Calculated properties

With PET-OMAD-S (machine-learned potential), we obtain for marcasite-type ruthenium diphosphide (Pnnm, #58) a directionally averaged lattice thermal conductivity κL at 300 K of 37.66 W m⁻¹ K⁻¹ and a mean κ_lat of the monoisotopic crystal at T = 300 K of 40.66 W m⁻¹ K⁻¹. Calculations on zinc-blende ZnS (under an applied pressure of 3 GPa) with PET-OMAD-S+D3(BJ) (machine-learned potential) yield a directionally averaged lattice thermal conductivity κL at 300 K of 44.07 W m⁻¹ K⁻¹ and a mean κ_lat of the monoisotopic crystal at T = 300 K of 51.92 W m⁻¹ K⁻¹. As measured, ZnS (cubic, F-43m) at ambient pressure has a thermal conductivity of 0.27 W/(cm K), or 27 W/(m K) (300 K). Calculations on zinc-blende aluminum arsenide with PET-MAD-S 1.6+D3(BJ) (machine-learned potential) yield a directionally averaged lattice thermal conductivity κL at 300 K of 90.76 W m⁻¹ K⁻¹ and a mean κ_lat of the monoisotopic crystal at T = 300 K of 90.76 W m⁻¹ K⁻¹. As measured, it has a thermal conductivity of 98 W/(m K) (300 K). With DFT (PBEsol), we obtain for cubic boron arsenide (under an applied pressure of 12 GPa) a directionally averaged lattice thermal conductivity κL at 300 K of 1217 W m⁻¹ K⁻¹ and a mean κ_lat of the monoisotopic crystal at T = 300 K of 1374 W m⁻¹ K⁻¹. Measurements on BAs (zincblende, F-43m) at ambient pressure find a thermal conductivity of 1300 W/(m K) (single crystal, 298 K). Calculations on InAl2PAs2 (I-4m2) (+1.5% biaxial strain in the (001) plane) with PET-OMat-S (machine-learned potential) yield a directionally averaged lattice thermal conductivity κL at 300 K of 17.86 W m⁻¹ K⁻¹, a phonon thermal conductivity perpendicular to the c-axis at 300 K of 21.07 W m⁻¹ K⁻¹ and a mean κ_lat of the monoisotopic crystal at T = 300 K of 17.89 W m⁻¹ K⁻¹. With PET-OMAD-S (machine-learned potential), we obtain for cubic SrF2 (Fm-3m) (+0.75% biaxial strain in the (110) plane) a directionally averaged lattice thermal conductivity κL at 300 K of 6.726 W m⁻¹ K⁻¹ and a mean κ_lat of the monoisotopic crystal at T = 300 K of 6.734 W m⁻¹ K⁻¹. In experiments on unstrained SrF2 (Fm-3m), the thermal conductivity is 0.1 W/(cm K). Calculations on marcasite-type iron diselenide (Pnnm, #58) (+1% strain applied along the [001] axis) with PET-OMat-S (machine-learned potential) yield a directionally averaged lattice thermal conductivity κL at 300 K of 25.54 W m⁻¹ K⁻¹ and a mean κ_lat of the monoisotopic crystal at T = 300 K of 30.58 W m⁻¹ K⁻¹. In experiments on unstrained FeSe2 (Pnnm), the thermal conductivity is 7.96 W/(m K) (polycrystal, 99.7% dense, 300 K, less the electrons' part, laser flash). With PET-MAD-S 1.6 (machine-learned potential), we obtain for cubic barium chloride (Fm-3m, #225) a directionally averaged lattice thermal conductivity κL at 300 K of 3.239 W m⁻¹ K⁻¹ and a mean κ_lat of the monoisotopic crystal at T = 300 K of 3.272 W m⁻¹ K⁻¹.